According to the RPA on formation and cohesion (on PBEsol's orbitals), technetium nickel silicide (TcNiSi) in Pnma has an energy of formation from the elements within the RPA of -0.43 eV atom⁻¹. According to the RPA on formation and cohesion (on PBEsol's orbitals), yttrium cadmium germanide (Y2CdGe2) in P4/mbm has an energy of formation from the elements within the RPA of -0.81 eV atom⁻¹ and a RPA cohesive energy of 4.07 eV atom⁻¹. According to the RPA on formation and cohesion (on PBEsol's orbitals), cesium thallium bismuth bromide (Cs2TlBiBr6) in C2/m has an energy of formation from the elements within the RPA of -1.36 eV atom⁻¹ and a RPA cohesive energy of 2.56 eV atom⁻¹. According to the RPA on formation and cohesion (on PBEsol's orbitals), Li2NiSi3 in P63/mmc has an energy of formation from the elements within the RPA of -0.28 eV atom⁻¹. According to the RPA on formation and cohesion (on PBEsol's orbitals), NaScC2O6 in R-3 has an energy of formation from the elements within the RPA of -2.21 eV atom⁻¹ and a RPA cohesive energy of 5.51 eV atom⁻¹. According to the RPA on formation and cohesion (on PBEsol's orbitals), beta-diniobium nitride in P-31m has an energy of formation from the elements within the RPA of -0.97 eV atom⁻¹. Measurements on Nb2N (P-31m) find a formation enthalpy of -255.6 kJ/mol (298.15 K, combustion bomb calorimetry). According to the RPA on formation and cohesion (on PBEsol's orbitals), barium cadmium phosphide (BaCd2P2) in P-3m1 has an energy of formation from the elements within the RPA of -0.70 eV atom⁻¹ and a RPA cohesive energy of 2.77 eV atom⁻¹. At the the RPA on formation and cohesion (on PBEsol's orbitals) level, thallium niobium sulfide (TlNb6S8) in P-6 shows an energy of formation from the elements within the RPA of -1.20 eV atom⁻¹. At the the RPA on formation and cohesion (on PBEsol's orbitals) level, ZrPtSn in F-43m (remark: from hcp Zr and white Sn) shows an energy of formation from the elements within the RPA of -1.12 eV atom⁻¹. According to the RPA on formation and cohesion (on PBE's orbitals), rock-salt YSb in Fm-3m has an energy of formation from the elements within the RPA of -1.35 eV atom⁻¹ and a RPA cohesive energy of 4.72 eV atom⁻¹. In the lab, it shows a formation enthalpy of -53 kcal/mol (NaCl type) and a cohesive energy of 911 kJ/mol (heats of formation). According to the RPA on formation and cohesion (on PBEsol's orbitals), cesium chlorate in R3m has an energy of formation from the elements within the RPA of -0.75 eV atom⁻¹ and a RPA cohesive energy of 2.53 eV atom⁻¹. Experiment gives CsClO3 (R3m) a formation enthalpy of -411.7 kJ/mol, or -0.8534 eV/atom (298.15 K, National Bureau of Standards evaluation of thermochemical measurements). According to the RPA on formation and cohesion (on PBEsol's orbitals), TiAl3-type InPd3 (remark: from fcc In) has an energy of formation from the elements within the RPA of -0.51 eV atom⁻¹.